First-principles data

- Li3Ta8Ru3Ir5Sn3Ge5 (R3m): r2SCAN meta-GGA average volume per atom 17 Å3/atom
- LiGaS₂ (I-42d): r²SCAN+rVV10 average volume per atom 20 Å3/atom; vs observed: LiGaS2 (Pna21): volume 20.01 Å³/atom (diffraction)
- NiAs-type PtSn (P63/mmc), no spin: r2SCAN meta-GGA average volume per atom 20 Å3/atom; vs observed: PtSn (P63/mmc): volume 19.81 Å³/atom (diffraction)
- Li24NiZn7P4 (P3m1): GGA-PBEsol average volume per atom 14 Å3/atom
- Li₁₀Sr₅Ge₄SiO₂₀ (I-4): r2SCAN meta-GGA average volume per atom 12 Å3/atom
- Li12Ge2S5 (R-3m): r2SCAN meta-GGA average volume per atom 16 Å3/atom
- In₂(CN₂)₃ (C2/m): r2SCAN meta-GGA average volume per atom 14 Å3/atom
- CuBe₂GaTe₄ (I-4): r2SCAN meta-GGA average volume per atom 25 Å3/atom
- TiNi₂Cd₃ (Fd-3m): r2SCAN meta-GGA average volume per atom 16 Å3/atom
- ZnFe₇Si₄O₁₆ (Cm): r²SCAN+U average volume per atom 11 Å3/atom
- KTaN₂ (I-42d): r2SCAN meta-GGA average volume per atom 18 Å3/atom
- La₂AlMoO₆ (P2₁/c): r²SCAN+U average volume per atom 12 Å3/atom
- Ta2BSb (Cmcm): r2SCAN meta-GGA average volume per atom 16 Å3/atom
- YbHgSn2P2 (P-3m1): r²SCAN+rVV10 average volume per atom 24 Å3/atom
- Ni6Cd2TlSn2 (R-3m): r2SCAN meta-GGA average volume per atom 16 Å3/atom
- Hf₂Ta₄C₅ (P3₁12): r2SCAN meta-GGA average volume per atom 12 Å3/atom
- chalcopyrite CuBSe2 (I-42d): r2SCAN meta-GGA average volume per atom 17 Å3/atom
- CuBO₂ (I-42d): r2SCAN meta-GGA average volume per atom 8 Å3/atom
- YGa2Al (P-3m1): r2SCAN meta-GGA average volume per atom 19 Å3/atom
- GeAs (P-6m2): vdW-DF-cx average volume per atom 24 Å3/atom
- Y₂NiSi₃ (C222₁): r2SCAN meta-GGA average volume per atom 18 Å3/atom
- Cu(HSO₄)₂ (P2₁/c): GGA-PBEsol average volume per atom 11 Å3/atom
- MoO2 (Pnma): r2SCAN meta-GGA average volume per atom 11 Å3/atom; vs observed: MoO2 (P21/c): volume 10.96 Å³/atom (diffraction)
- MnCo3B2 (Fmm2): r2SCAN meta-GGA average volume per atom 9 Å3/atom